SnSi4 (space group #88) was studied in r²SCAN+rVV10, where its bulk modulus B equals 84 GPa.
Within r²SCAN, BeAl2SnN4 (space group #121) is found to have a bulk modulus B of 187 GPa.
Within r²SCAN+rVV10, YSi (space group I41/amd) is found to have a bulk modulus B of 92 GPa.
Within r²SCAN, Y3Pt5Se (space group #139) is found to have a bulk modulus B of 123 GPa.
Within r²SCAN+rVV10, CsCdAs (space group #194) is found to have a bulk modulus B of 30 GPa.
Within r²SCAN+rVV10, BaCO3 (space group #160) is found to have a bulk modulus B of 47 GPa. In experiments on BaCO3 (Pnma), the bulk modulus is 48 GPa (powder, high-pressure X-ray diffraction).
Y2HfO4F2 (space group #164) was studied in r²SCAN+rVV10, where its bulk modulus B equals 174 GPa.
Within r²SCAN, Ba6Mg19Al4 (space group Immm) is found to have a bulk modulus B of 30 GPa.
Within r²SCAN, CmTi2O6 (space group #12) is found to have a bulk modulus B of 141 GPa.
ZrPtGa (space group #189) was studied in r²SCAN, where its bulk modulus B equals 170 GPa.
Pr2PdSnO7 (space group #74) was studied in GGA-PBEsol, where its bulk modulus B equals 178 GPa.
La3PTe2 (space group #71) was studied in r²SCAN, where its bulk modulus B equals 62 GPa.